Calculated properties

formula, space group, case, lab value, method, remark, highest-frequency Γ mode without LO–TO splitting [1/cm]
B2 MgAg, Pm-3m, -, -, EAM (force field), without LO-TO splitting, 236
B2 RuGa, -, +2% biaxial (110) strain at constant perpendicular cell length, -, DFT-LDA, without LO-TO splitting, 213
MoTaW2, P4mm, -, -, EAM (force field), without LO-TO splitting, 219
Cd2BeSe3, I-4m2, -, -, PET-OMAD-S (machine-learned potential), without LO-TO splitting, 470
Ti2AlB, P6_3/mmc, -, -, MACE-MPA-0 (machine-learned potential), without LO-TO splitting, 470
KO3Cl phase II, R3m, -, KO3Cl (P21/m): highest zone-centre phonon 982 cm⁻¹ (Raman), GGA-PBEsol, without LO-TO splitting, 899
C, Fd-3m, at 9 GPa, "C (diamond, Fd-3m) at ambient pressure: highest zone-centre phonon 1331 cm⁻¹ (Raman)", GGA-PBE, without LO-TO splitting, 1319
HfNiGe, F-43m, under biaxial strain of -1.2% in the (001) plane, -, GGA-PBEsol, without LO-TO splitting, 257
zinc blende ZnS, -, under 5 GPa pressure, "ZnS (F-43m) at ambient pressure: highest zone-centre phonon 278 cm⁻¹ (at 16 K, by Raman scattering)", GGA-PBEsol, without LO-TO splitting, 307
AlB2-type YB2, P6/mmm, "+2% uniaxial strain along [11-20], other dimensions held", -, r2SCAN meta-GGA, without LO-TO splitting, 637
antifluorite Na2Te, -, under biaxial strain of -1.6% in the (001) plane, -, GGA-PBEsol, without LO-TO splitting, 158
AlN, -, under 15 GPa pressure, "AlN (F-43m): highest zone-centre phonon 646 cm⁻¹ (film, infrared spectroscopic ellipsometry)", GGA-PBEsol, without LO-TO splitting, 770
Li2CuGe, F-43m, -, -, PET-OMAD-S (machine-learned potential), without LO-TO splitting, 425
NaCl-type RbI, -, -, "RbI (Fm-3m): highest zone-centre phonon 76 cm⁻¹ (film, far-infrared transmission)", GGA-PBEsol, without LO-TO splitting, 74
GaB2P3, P3m1, -, -, DFT-LDA, without LO-TO splitting, 761
cubic ReO3, -, -, -, MACE-MPA-0 (machine-learned potential), without LO-TO splitting, 697
BaCu2S2, I4/mmm, -, -, GGA-PBEsol, without LO-TO splitting, 301
c-BP, -, +3% biaxial (001) strain at constant perpendicular cell length, "unstrained BP (zinc blende, F-43m): highest zone-centre phonon 794 cm⁻¹ (300 K, Raman scattering)", GGA-PBEsol, without LO-TO splitting, 766
ceria (CeO2), Fm-3m, "ε_[111] = +2%, uniaxial", "unstrained CeO2 (cubic fluorite, Fm-3m): highest zone-centre phonon 464 cm⁻¹ (ceramic, 300 K, Raman scattering)", GGA-PBEsol, without LO-TO splitting, 431
WSiC2, P-4m2, -, -, PET-OMAD-S (machine-learned potential), without LO-TO splitting, 797
IrRhAl2, P3m1, -, -, GGA-PBEsol, without LO-TO splitting, 378
HfMoSi4, P4/mmm, -, -, GGA-PBEsol, without LO-TO splitting, 375
ZnSe, -, -, "highest zone-centre phonon 205 cm⁻¹ (zinc blende, powder, 300 K, Raman scattering)", DFT-LDA, without LO-TO splitting, 218
CsCl-type IrGa, Pm-3m, -, -, GGA-PBEsol, without LO-TO splitting, 179